{"compound": "SnZnLiSbO6", "space_group": "Pnn2", "system": "(010) surface, atoms: as cut", "method": "band alignment in G0W0 (on r2SCAN's bands)", "G0W0 ionization potential [eV]": 10.33, "E_vac − E_CBM (G_0W_0) [eV]": 5.90}
{"compound": "ThAl4C4", "space_group": "I4/m", "system": "(120) surface", "method": "r2SCAN", "specific surface energy [J/m2]": 1.64}
{"compound": "OsRe2Nb5", "space_group": "I4/mmm", "method": "r2SCAN", "ΔHf [eV atom⁻¹]": -0.32}
{"compound": "Ti2SiN", "space_group": "P6_3/mmc", "method": "r2SCAN", "atomic volume [Å³ per atom]": 12.2}
{"compound": "ZrHf5C6", "space_group": "C2/m", "method": "r2SCAN", "magnetization M [μB/atom]": 0.00}
{"compound": "IrRuFeGe", "space_group": "P2_1/m", "system": "(10-1) surface", "method": "r2SCAN", "specific surface energy [J/m2]": 1.72}
{"compound": "GaCs6Sb3", "space_group": "P2_1/m", "method": "r2SCAN+rVV10", "compression modulus [GPa]": 15}
{"compound": "Cd3Cs2Te4", "space_group": "Ibam", "method": "HSE06", "computed bandgap [eV]": 2.49, "experiment": "band gap 2.45 eV (direct)"}
{"compound": "KY(C2O4)2·4H2O", "space_group": "I4_1/a", "method": "HSE06", "computed bandgap [eV]": 5.28}
{"compound": "Zr2Hf2RbN5", "space_group": "P6_3/mmc", "method": "r2SCAN", "atomic volume [Å³ per atom]": 13.5}
{"compound": "TiScO3", "space_group": "Pnma", "method": "r2SCAN", "ΔHf [eV atom⁻¹]": -3.45}
{"compound": "TiZnSiO5", "space_group": "Cc", "method": "r2SCAN", "ΔHf [eV atom⁻¹]": -2.69}
{"compound": "RbHoO2", "space_group": "R-3m", "method": "r2SCAN", "G [GPa]": 54, "tensile modulus [GPa]": 136}
{"compound": "γ-TeO2", "method": "r2SCAN", "ΔHf [eV atom⁻¹]": -1.06, "experiment": "TeO2 (P41212): formation enthalpy -322.7 kJ/mol"}
{"compound": "SnCuNiLi", "space_group": "F-43m", "method": "r2SCAN+rVV10", "magnetization M [μB/atom]": 0.00}
{"compound": "V2O5", "space_group": "P4/n", "method": "r2SCAN+U+rVV10", "atomic volume [Å³ per atom]": 12.1, "experiment": "V2O5 (Pmmn): volume 12.65 Å³/atom (diffraction)"}